CeTe (Fm-3m): calculated and measured properties

Volume: calculated: GGA-PBE 32.4 Å³/atom; r2SCAN+rVV10 32.87 Å³/atom; CHGNet 0.3.0 (machine-learned potential) 32.15 Å³/atom; GGA-PBEsol 30.26 Å³/atom; r²SCAN 33.47 Å³/atom; SevenNet-0 (machine-learned potential) 32.38 Å³/atom; PW91 32.15 Å³/atom; MACE-MPA-0 (machine-learned potential) 32.18 Å³/atom | expt.: 31.95 Å³/atom (diffraction)
Formation energy: calculated: GGA-PBEsol -1.305 eV/atom; GGA-PBE -1.381 eV/atom; r²SCAN -1.718 eV/atom; SevenNet-0 (machine-learned potential) -1.394 eV/atom; r2SCAN+rVV10 -1.685 eV/atom | expt.: -336 kJ/mol, or -1.74 eV/atom (formation enthalpy, calorimetry); -72 kcal/mol, or -1.56 eV/atom (formation enthalpy, 298 K)
Lattice constant a: calculated: GGA-PBEsol 6.233 Å | expt.: 6.346 Å (NaCl type); 6.36 Å (rocksalt, x-ray diffraction); 6.35 Å (rock-salt); 6.361 Å